Simulation summary

Within r2SCAN, intermetallic MnCo8 (space group I4/mmm) is found to have a mean energy of a set of vacancies of 1.80 eV.
A neutral O vacancy defect (v_O) in Sr3Ga3Ge2TaO14 (space group P321) (O-rich) was studied in r2SCAN, where its formation energy equals 3.46 eV.
bismuth scandium sulfide (BiScS3) (space group R3c) was studied in r2SCAN+rVV10, where its electrons' least distance to the next band, among the states near their edge equals 0.00 eV, its electron mass in the lightest direction equals 0.55 mₑ, its electron mass in the heaviest direction equals 1.66 mₑ, its distance from the electrons' edge to the other spin's equals 0.00 eV, its electrons' distance to the next band at their edge equals 0.16 eV and its holes' least distance to the next band, among the states near their edge equals 0.23 eV.
The (110) surface of CaRu4B4 (space group P42/n) was studied in the study of adsorption in HSE06+D4 (starting from r2SCAN's structures), where its adsorption energy of H by HSE06+D4 equals -0.96 eV.
Within r2SCAN, the intermetallic CeIr3(0001) surface (space group R-3m) (remark: on (0001), next to Ce and Ir) is found to have a barrier to splitting adsorbed H2 in r2SCAN of 0.03 eV and a transition-state energy for splitting H2 in r2SCAN of -0.21 eV.
Within r2SCAN, samarium bismuth oxide (SmBi3O6) (space group Ia-3) is found to have a shear modulus of 21 GPa and a Young's modulus of 60 GPa.
Experiment gives Ga1.5Al0.5O3 (alloy, monoclinic beta, C2/m) a band gap of 5.15 eV (film, XPS energy loss onset). Within HSE06, ordered Ga1.5Al0.5O3 (space group P-1) is found to have a calculated band gap of 4.69 eV.
Within r2SCAN+rVV10, Na in an interstitial position (Na_i) in ordered Mg0.5Cd0.5Te (space group P-4m2) is found to have a volume that one added Na atom takes up of 22.7 Å³ and a change of the cell's net moment with one Na atom added of 0.00 μB.
AuAsO4 (space group C2/c) was studied in r2SCAN, where its calculated band gap equals 2.33 eV.
The (001) surface of α-AgSO4 (space group C2/c) was studied in r2SCAN, where its adsorption energy of whole H2 in r2SCAN equals -0.15 eV.
The (011) facet of bismuth magnesium scandium oxide (Bi16Mg7ScO48) (space group Fmmm) was studied in r2SCAN, where its surface energy equals 1.22 J/m2.
Within HSE06, as a correction to r2SCAN+rVV10, the Bi3O2S3(001) surface (space group I4/mmm) is found to have an ionisation energy by HSE06 of 4.99 eV and an electron affinity by HSE06 of 4.15 eV.
BaAu3Ga2 (space group Cmcm) was studied in r2SCAN, where its shear modulus equals 21 GPa and its Young's modulus equals 58 GPa.
silver magnesium indium selenide (AgMgInSe3) (space group C2221) was studied in r2SCAN+rVV10, where its volume equals 27.0 Å³/atom.
SnSe15O32 (space group Cm) was studied in HSE06+D3, where its formation energy equals -0.68 eV/atom.
yttrium zinc indium telluride (Y7ZnIn8Te16) (space group Cm) was studied in HSEsol, where its density equals 5.93 g/cm³ and its energy above competing phases equals 60 meV/atom.
Sr9Sn3N2 (space group P-3m1) was studied in r2SCAN+rVV10, where its density equals 4.52 g/cm³, its energy above competing phases equals -22 meV/atom, its cohesive energy equals 3.51 eV/atom and its states at Fermi level equals 0.48 per eV per atom.
Within r2SCAN+rVV10, copper technetium chloride (Cu2TcCl6) (space group R-3) is found to have a largest atomic moment of 1.92 μB, a magnetisation of 0.00 T and a lead of parallel spins over the best other order of -19 meV per magnetic atom.
The (001) facet of magnesium titanium nitride (MgTi4N5) (space group I4/m) was studied in r2SCAN, where its work function equals 2.68 eV.
Within vdW-DF3-opt2, hafnium telluride (Hf3Te2) (space group I4/mmm) is found to have an exfoliation energy of 29.8 meV/Å².
Ca on In's site in CdInPSe (space group R3m) was studied in r2SCAN+rVV10, against HSE06's band edges, where its defect's acceptor level, above the valence-band top equals 0.28 eV and its defect's deepest level, from the nearer band edge equals 0.28 eV.
Y2Be2GeO7 (space group P-421m) was studied in an optimally tuned hybrid with spin-orbit coupling, where its calculated band gap equals 7.56 eV.
The (10-10) facet of manganese aluminum silicide (MnAl2Si) (space group P63/mmc) was studied in r2SCAN (remark: on (10−10), C next to Al, H to Al and Mn), where its barrier to splitting gaseous CH4 in r2SCAN equals 1.578 eV and its transition-state energy for splitting CH4 in r2SCAN equals 1.58 eV.
The (21-30) facet of thallium molybdenum telluride (TlMo3Te3) (space group P63/m) was studied in r2SCAN+rVV10, where its surface energy equals 0.32 J/m2.